{"formula": "InSc₆N₇", "sg": "C2/m, no. 12", "xc": "SevenNet-0 (machine-learned potential)", "G_H [GPa]": 99.73, "Young's modulus (Voigt–Reuss–Hill average) [GPa]": 254.4}
{"formula": "Cr2AlGaO6", "sg": "R3", "xc": "PBEsol", "remark": "not the ground state", "highest spin moment of any atom [μ_B]": 2.800}
{"formula": "GeSi₅C₆", "sg": "P3m1, no. 156", "xc": "PBEsol", "calculated E_g^dir [eV]": 2.987}
{"formula": "AlSb", "sg": "F-43m, no. 216", "xc": "PW91", "K_0 [GPa]": 50, "lab value": "bulk modulus = 59.3 GPa (sphalerite, 300 K, from elastic constants, ultrasonic wave propagation)"}
{"formula": "Hg₂CdS₃", "sg": "P3m1, no. 156", "xc": "SevenNet-0+D3(BJ) (machine-learned potential)", "atomic volume [Å3/atom]": 25.8}
{"formula": "Zr₂PbSrO₆", "sg": "P4/mmm, no. 123", "xc": "optB88-vdW", "atomic volume [Å3/atom]": 14.6}
{"formula": "InAuSSe", "sg": "R3m, no. 160", "xc": "PBE+D3(BJ)", "a [Å]": 4.192, "c lattice constant [Å]": 20.27, "theoretical density [g cm⁻³]": 6.830, "⟨d_NN⟩ [Å]": 2.496}
{"formula": "neighborite (MgNaF₃)", "case": "+0.75% biaxial strain in the (001) plane", "xc": "PET-OMat-S+D3(BJ) (machine-learned potential)", "atomic volume [Å3/atom]": 11.5, "lab value": "unstrained MgNaF3 (Pnma): volume = 11.17 Å³/atom (125 K, diffraction)"}
{"formula": "W7Nb", "sg": "P-4m2", "case": "-0.8% uniaxial strain along [100]", "xc": "PET-OMat-S (machine-learned potential)", "atomic volume [Å3/atom]": 16.6}
{"formula": "MnP-type PtSi", "case": "-3.6% biaxial strain in the (001) plane, other dimensions held", "xc": "r2SCAN", "average DOS within approximately ±0.2 eV of the Fermi level [states/eV per atom]": 0.227, "energy relative to the unstrained structure [meV atom⁻¹]": 57.19, "half-trace of the in-plane stress tensor (compression negative) [GPa]": -18.47}
{"formula": "ordered Hf₀.₂₅Ti₀.₇₅N", "sg": "P4/mmm, no. 123", "case": "+3% biaxial strain in the (100) plane, other dimensions held", "xc": "PBE", "⟨d_NN⟩ [Å]": 2.147, "shortest bond length from Ti to its first coordination sphere [Å]": 2.064, "largest Ti–ligand distance in the first coordination shell [Å]": 2.395}
{"formula": "Al₅InN₆", "sg": "Cm, no. 8", "case": "+2.4% biaxial strain in the (100) plane", "xc": "HSE06@PBE", "calculated E_g^dir [eV]": 3.823}